{"compound": "AuCs", "space_group": "Pm-3m", "method": "HSE", "calculated least direct gap [eV]": 1.63}
{"compound": "AcCsSiS4", "space_group": "P2_12_12_1", "method": "HSEsol", "calculated least direct gap [eV]": 4.01, "density [g/cm³]": 4.25, "energy above competing phases [meV/atom]": -55}
{"compound": "Ba2SnWO6", "space_group": "Fm-3m", "method": "HSE", "calculated least direct gap [eV]": 1.65}
{"compound": "YAgTe2", "space_group": "Fd-3m", "method": "HSE", "calculated least direct gap [eV]": 1.93}
{"compound": "Co4Li7O12", "space_group": "C2", "method": "r²SCAN+U", "calculated least direct gap [eV]": 0.48}
{"compound": "BeLiBN2", "space_group": "P2/m", "method": "HSE", "calculated least direct gap [eV]": 4.68}
{"compound": "Si2O3Br2", "space_group": "C2", "method": "HSE", "calculated least direct gap [eV]": 6.35}
{"compound": "Li8Sb2O8(O2)", "space_group": "P-1", "method": "HSE", "calculated least direct gap [eV]": 4.23}
{"compound": "MoO3", "space_group": "P-1", "system": "no spin", "method": "r²SCAN+rVV10", "calculated least direct gap [eV]": 2.27, "experimental value": "MoO3 (orthorhombic alpha-MoO3, Pnma): smallest direct gap = 3.2 eV (nanostructure, diffuse reflectance spectroscopy)"}
{"compound": "SrGe3Br6", "space_group": "Cc", "method": "HSE", "calculated least direct gap [eV]": 0.37}
{"compound": "Th3ON2Te3", "space_group": "P-4m2", "method": "HSE", "calculated least direct gap [eV]": 0.33}
{"compound": "CdLi2I4", "space_group": "I-42m", "method": "HSEsol", "calculated least direct gap [eV]": 4.01, "density [g/cm³]": 4.15, "energy above competing phases [meV/atom]": 4}